Calculated properties

- NiFe, (101)-oriented slab, ~10 Å thick, outermost Fe replaced by Mn: DFT-LDA magnetic moment 1.6 μB per atom
- FeMoPSb in Pm, W at the Mo position (site 2 of 2), 12.5% W doping: DFT (PBE) density of states within about 0.4 eV of the Fermi level 0.797 states/eV per atom, spin polarisation near the Fermi level -19.37 %, net spin moment of the cell 8.194 μB, largest spin moment on one atom 1.099 μB
- Sb2SeTe2, N at the Se position (6-fold site) in a sheet, 1-in-4 replacement: DFT-LDA (remark: doubtful) work function 5.3 eV
- FeSO4F in C2/c: DFT (PBEsol) (remark: not the ground state) shear modulus (Hill average) 37.37 GPa, Young's modulus (Hill average) 90.71 GPa, largest spin moment on one atom 3.837 μB, Poisson's ratio (Hill average) 0.214, longitudinal speed of sound in a polycrystal 5.525 km/s, transverse speed of sound in a polycrystal 3.333 km/s; vs observed: ordered moment = 4.32 μB (for Fe, 2 K, neutron powder diffraction)
- SnGe7Se5Te2S in Pm: DFT-LDA theoretical band gap 0.5 eV
- TaNbC2 in R-3m, (10-10) slab, d_slab = 3.7 Å: vdW-DF-cx work function 3.7 eV
- B3N2P in P3m1, (11-20) slab, d_slab = 6.9 Å: PET-OMat-S (machine-learned potential) surface energy 0.6 J/m²
- Al6Te3SeS2, 2D slab: LAK (remark: doubtful: it includes the strain energy of another functional's geometry) energy of mixing from Al2TeSe and Al2TeS as such sheets -2.108 meV/atom
- Cd3HgMgSe5 in Cm: PET-OMat-S (machine-learned potential) bulk modulus 44 GPa
- SnGeO4 in P21/c, (010) slab, d_slab = 7.0 Å: revPBE electron affinity 6.4 eV
- Au2Cu in P-3m1, (0001) slab, d_slab = 13.2 Å: SevenNet-0 (machine-learned potential) surface energy 0.5 J/m²
- InLiO in P4/mmm, (110) slab, d_slab = 10.7 Å: DFT (PBEsol) density of states within about 0.2 eV of the Fermi level 0.184 states/eV per atom
- Cd2PI in R3m: DFT (PBEsol) elastic constant C44 2.95 GPa
- wurtzite aluminum nitride, (10-10) slab, d_slab = 8.1 Å: DFT (PBE) (remark: doubtful: it includes the strain energy of another functional's geometry) surface energy 2.3 J/m²
- GaAlO3, (100)-oriented slab, ≈12-Å-thick layer with the outermost Al substituted by In, indices in the ordered crystal's lattice basis: HSE06@PBE theoretical smallest direct gap 3.987 eV
- SiGe in R-3m, (10-10) slab, d_slab = 4.6 Å, hydrogen termination: DFT (PBEsol) ionization energy 5.0 eV
- ZrTi3O8 in Cm, neutral interstitial Li, 36-atom supercell, elemental reference states: DFT (PBE) (remark: doubtful: it includes the strain energy of another functional's geometry) formation energy -1.3 eV
- RuNiAl4 in R-3m, (11-20) surface, 6.1 Å film: DFT (PBEsol) mean distance to the nearest neighbour 2.428 Å, distance between the film's outermost nuclei 4.255 Å, shortest distance between two atoms 2.391 Å
- NaCl-type protactinium nitride, neutral interstitial C, in the protactinium-rich limit, using a cell of 32 atoms: PET-OMat-S (machine-learned potential) formation energy 2.7 eV
- TaNbO5 in Cm, (010) slab, d_slab = 5.8 Å: DFT (PBEsol) surface energy 0.7 J/m²
- SnGe5Se2Te4 in Cm: DFT (PBEsol) shear modulus (Hill average) 24.20 GPa, Young's modulus (Hill average) 60.49 GPa, Poisson's ratio (Hill average) 0.250
- CuPt-ordered InGaSb2 in R3m, (11-20) slab, d_slab = 8.9 Å: DFT (PBEsol) ionization energy 4.6 eV
- In2Bi in P-6m2, (11-20) slab, d_slab = 10.9 Å: DFT-LDA density of states within about 0.2 eV of the Fermi level 0.474 states/eV per atom
- Ag4Al3InTe8 in C2: RPBE hole mass (harmonic mean over directions) 0.240 m_e